Simulation summary

When tetragonal Al₅Co₂Sc (I4/mmm, tetragonal) is calculated with DFT-PBEsol, the volume is 14.3 Å³ per atom.
We ran DFT (r2SCAN) on Nb2VMo (P4/mmm) and found that its volume is 16.2 Å³ per atom.
When unstrained Fe3Ga (Pm-3m) is measured, the volume is 12.67 Å³/atom (diffraction). We ran optPBE-vdW on L12 Fe₃Ga (Pm3̄m, cubic) (uniaxial strain ∥ [111]: -0.75%) and found that its volume is 12.2 Å³ per atom.
When SnS2 (P-6m2) is calculated with r2SCAN+D3(BJ), the volume is 25.5 Å³ per atom.
We ran SevenNet-l3i5 (machine-learned potential) on orthorhombic Fe₆NbTi₅ (Immm, orthorhombic) and found that its volume is 13.2 Å³ per atom.
We ran HSEsol on cubic Cr₃Fe (Pm3̄n, cubic) (remark: doubtful) and found that its volume is 10.5 Å³ per atom.
We ran hybrid DFT (HSE06) on Y3Fe2Au (P4/mmm) (remark: doubtful) and found that its volume is 23.0 Å³ per atom.
When Sc2Bi2TeSe (P4mm) (+1% biaxial strain in the (100) plane) is calculated with HSE03, the volume is 26.3 Å³ per atom.
When C2Cl3N (P21/c) (at 1.5 GPa) is calculated with r2SCAN+D3(BJ), the volume is 18.6 Å³ per atom.
When trigonal Al₂GaSb₃ (P3m1, trigonal) is calculated with rSCAN (remark: doubtful: the cell isn't fully relaxed), the volume is 29.3 Å³ per atom.
We ran DFT (r2SCAN) on cubic BiF₆Tl (Fm3̄m, cubic) (uniaxial strain ∥ [001]: -2.4%) and found that its volume is 21.2 Å³ per atom.
We ran DFT-PBEsol on orthorhombic ordered Ga₀.₅Al₀.₅Sb (Pmm2, orthorhombic) and found that its volume is 29.0 Å³ per atom.